Computed values

| Formula | Space group | Case | Method | Remark | Calculated smallest direct gap [eV] | experiment |
|---|---|---|---|---|---|---|
| 1T-platinum diselenide | P-3m1 | freestanding sheet, 3-layer slab | r2SCAN | doubtful: the gap is so narrow that the bands may be crossed or inverted | 0.809 | - |
| cotunnite-type SrH2 | Pnma | (001) surface, 18.0 Å film | HSE06@PBE | - | 4.011 | - |
| PbSnS₂(010) surface | Amm2 | film thickness 4.1 Å | HSE06@PBE | doubtful | 2.069 | - |
| HgZnTe₂ | R3m | - | r2SCAN | - | 0.366 | - |
| wurtzite magnesium telluride(11-20) surface | - | film thickness 9.2 Å | r2SCAN+D4 | - | 3.347 | bulk MgTe (β, wurtzite, P63mc): band gap 3.49 eV (direct) |
| ScCu2InO4 | C2/m | (010) surface, 8.1 Å film | LDA | - | 0.849 | - |
| CaGaGeH(11-20) surface | P3m1 | film thickness 4.2 Å | HSE06@PBE | - | 1.702 | - |
| MoSSe | Pnma | freestanding sheet, 3-layer slab | r2SCAN+D3(BJ) | - | 1.614 | - |
| Sr₂OS(11-20) surface | R-3m | film thickness 3.9 Å | PBE0@PBE | - | 4.049 | - |
| SrCO₃ (strontium carbonate) | Pnma | (110) face, film thickness 8.4 Å | PBE0@PBE | - | 5.598 | - |
| TlYS2 | R-3m | (11-20) surface, 7.9 Å film | LDA (VWN) | - | 2.112 | - |
| InGaPSb(11-20) surface | R3m | film thickness 4.3 Å | PBE | - | 1.573 | - |
| Sb₂SeTe₂ | R3m | - | r2SCAN+D3(BJ) | - | 0.526 | Sb2SeTe2 (R-3m): band gap 0.34 eV (296 K, optical transmission) |
| KAuS(100) surface | Cmcm | film thickness 6.3 Å | PBEsol | - | 2.043 | - |
| rock-salt BaSe | Fm-3m | (001) surface, 16.4 Å film | HSE06+D3(BJ) | - | 2.661 | bulk BaSe (NaCl type, Fm-3m): smallest direct gap 3.66 eV (single crystal, 2 K, direct gap at X point) |
| SnPtSe₄ | C2/m | freestanding sheet, 2-layer slab | r2SCAN+rVV10 | - | 1.209 | - |